{"compound": "2H-CuAlO₂", "space_group": "P6₃/mmc, no. 194", "method": "PBEsol", "remark": "without LO-TO splitting", "top zone-centre optical mode [1/cm]": 834, "lab value": "CuAlO2 (delafossite 3R, R-3m): highest zone-centre phonon 773 cm⁻¹ (powder, 300 K, Raman spectroscopy)"}
{"compound": "hexagonal delafossite CuScO₂", "method": "PBE", "cell volume per atom [Å^3/atom]": 13.1, "lab value": "volume 12.78 Å³/atom (11 K, diffraction)"}
{"compound": "calcite-type ZnCO₃", "method": "PBEsol", "birefringence n∥ − n⊥ relative to the optic axis": -0.255, "lab value": "size of the birefringence 0.23 (smithsonite, at 589 nm)"}
{"compound": "zinc-blende AlAs", "space_group": "F-43m, no. 216", "system": "+1.6% axial strain in the [001] direction", "method": "GFN1-xTB (tight binding)", "lowest optical-branch frequency at the BZ center (negative for an imaginary mode) [1/cm]": 334.4}